{"compound": "wurtzite ZnTe", "system": "external pressure of 4.5 GPa", "method": "GLLB-SC", "calculated band-gap energy [eV]": 2.5, "expt.": "ZnTe (P63mc): band gap 2.3 eV (nanostructure, micro-photoluminescence of single nanowires at room temperature)"}
{"compound": "TiTaGe2", "space_group": "P4mm", "method": "PBEsol", "θ_D from the mean sound velocity [K]": 386.7}
{"compound": "CaAlSiH", "space_group": "P3m1", "system": "-1% biaxial strain parallel to (0001)", "method": "PET-OMAD-S (machine-learned potential)", "cell volume per atom [Å³ per atom]": 17}
{"compound": "cubic diamond (C)", "system": "external pressure of 20 GPa", "method": "LDA", "cell volume per atom [Å³ per atom]": 5, "expt.": "C (Fd-3m) at ambient pressure: volume 5.67 Å³/atom (313 K, diffraction)"}
{"compound": "Nb2CAs MAX phase", "space_group": "P63/mmc", "method": "LDA", "calculated band-gap energy [eV]": 0.0, "expt.": "band gap 0 eV (MAX phase, a metal, no gap)"}
{"compound": "LaSc3As4", "space_group": "Pm-3m", "method": "PET-OMAD-S (machine-learned potential)", "arithmetic mean of the Voigt and Reuss shear moduli [GPa]": 34.85, "Hill Young's modulus E_H [GPa]": 89.09, "highest zone-center phonon frequency of the computed cell [cm^-1]": 237.8, "mixing energy relative to ScAs and LaAs in the Fm-3m structure [meV atom⁻¹]": 134.2, "ν (Hill average)": 0.278, "v_L (polycrystal) [km s⁻¹]": 4.628}
{"compound": "B2 MgAg", "space_group": "Pm-3m", "system": "+1.5% biaxial strain in the (001) plane", "method": "PET-MAD-S 1.6 (machine-learned potential)", "strain energy E_s [meV atom⁻¹]": 1.304, "mean in-plane stress σ_∥ (positive = tensile) [GPa]": 0.848}
{"compound": "CuBr", "space_group": "P63mc", "method": "GFN1-xTB (tight binding)", "CBM effective mass [mₑ]": 0.32, "expt.": "CuBr (zinc blende, F-43m): electron mass 0.21 m_e"}
{"compound": "B2 YIn", "space_group": "Pm-3m", "method": "PET-OMAD-S (machine-learned potential)", "remark": "without LO-TO splitting", "maximum zone-center phonon frequency (no LO-TO splitting) [cm^-1]": 134}
{"compound": "famatinite-type In0.25Ga0.75P", "method": "PBEsol", "E_form [eV atom⁻¹]": -0.3}
{"compound": "SrI2", "space_group": "Fm-3m", "method": "LDA", "cell volume per atom [Å³ per atom]": 39, "expt.": "SrI2 (Pbca): volume 41.18 Å³/atom (diffraction)"}
{"compound": "YSi2", "space_group": "I4/mmm", "method": "PBE", "density of states within about 0.2 eV of the Fermi energy [states/eV per atom]": 0.366, "average Fermi velocity [10⁵ m/s]": 7.535}